| Formula | Space group | System | Functional | Volume [Å³/atom] | lab value |
|---|---|---|---|---|---|
| Cu2LaGe2 | I4/mmm | - | rMS-RPBEl | 18.0 | - |
| Sn2CaSrO6 | Imm2 | - | DFT (r2SCAN) | 12.9 | - |
| BiZnBaF | P4/nmm | - | DFT (PBEsol) | 24.2 | - |
| InK4I5 | I4/m | - | DFT (r2SCAN) | 44.3 | - |
| Pd2In | Fd-3m | - | OFR2 | 17.3 | - |
| Mg2SrAs2 | P-3m1 | - | DFT (r2SCAN) | 25.0 | - |
| Au2SbSn | Pm | - | MACE-MPA-0 (machine-learned potential) | 23.0 | - |
| MnAl | Pm-3m | - | HISS | 15.2 | - |
| rock-salt strontia | Fm-3m | - | WC | 16.9 | volume 17.18 Å³/atom (diffraction) |
| PdSbAs | Pmn21 | - | DFT (PBEsol) | 20.8 | - |
| Be3CdS3Se | Pmm2 | uniaxial strain ∥ [100]: +1.5% | MACE-MPA-0 (machine-learned potential) | 17.9 | - |
| magnesium metasilicate (MgSiO3) | C2/m | +0.8% (001) biaxial strain | optB88-vdW | 10.4 | unstrained MgSiO3 (Pbca): volume 10.42 Å³/atom (diffraction) |